DFT results

Formula  Symmetry  Functional  Bulk modulus [GPa]  experiment
Zn2Li2CaBa  P-3m1  PET-MAD-S 1.6 (machine-learned potential)  24  -
Zr2TiWS8  C2/m  PET-MAD-S 1.6 (machine-learned potential)  48  -
AlGaB2P4  Amm2  PBEsol  117  -
Pt3CaB  P-6m2  MACE-MPA-0 (machine-learned potential)  139  -
Ru2O5  C2/m  PET-OMat-S (machine-learned potential)  113  -
GaAl3Mn2Ti2  I4mm  PBEsol  131  -
GaZnAg2  Cmmm  MACE-MPA-0 (machine-learned potential)  67  -
Pt3ZrS8  P-3m1  HSE06+D3(BJ)  52  -
CdCa2SO6  R-3  PBEsol  140  -
Ti3PdAg2  P4/mmm  PBEsol  141  -
MgSO4  F-43m  PBEsol  67  MgSO4 (Cmcm): bulk modulus = 64.11 GPa (neutron powder diffraction to 6.4 GPa at room temperature)
Ca4SbTe2Cl  I4/mmm  PET-MAD-S 1.6 (machine-learned potential)  35  -
In4Al2NSbAs4  Pm  PET-OMat-S (machine-learned potential)  55  -
NaIBr2  R-3m  SevenNet-l3i5 (machine-learned potential)  12  -
Pt5NiCr2  I4/mmm  PBEsol  254  -
Pb5SeTe4  C2/m  GFN1-xTB (tight binding)  95  -
Na2Cd2SSe2  C2/m  PET-OMAD-S (machine-learned potential)  24  -
NbVAl6  P4/mmm  HSE06  134  -
AgScSe2  P3m1  PBEsol  68  -
AgAuAl2O4  P-6m2  PBEsol  182  -
AlIn3As2Sb2  P3m1  LDA  54  -
BeAg2SiS4  I-42m  MACE-MPA-0 (machine-learned potential)  64  -
HgAuCsTe2  Cmme  MACE-MPA-0 (machine-learned potential)  15  -
HgGePAs  I212121  PBEsol  67  -